Simulation summary

| formula | space group | system | method | remark | result | lab value |
|---|---|---|---|---|---|---|
| smithsonite (CO3Zn) | - | - | HSE06@PBE | - | computed band gap 5.86 eV | - |
| CdZnSe2 | P3m1 | - | SCAN | doubtful: it includes the strain energy of another functional's geometry | energy of formation -0.71 eV per atom | - |
| O8Sn3W | Immm, orthorhombic | - | LAK | doubtful: it includes the strain energy of another functional's geometry | energy of mixing from SnO2 and WO2 in the P42/mnm structure 73.63 meV/atom | - |
| AlB2-type B2Zr | - | external pressure of 2.5 GPa | r2SCAN | - | resistivity at 300 K 5.0 μΩ cm | B2Zr (AlB2-type hexagonal, P6/mmm) at ambient pressure: resistivity 10 μΩ cm (ceramic, 300 K, four-probe ac resistivity) |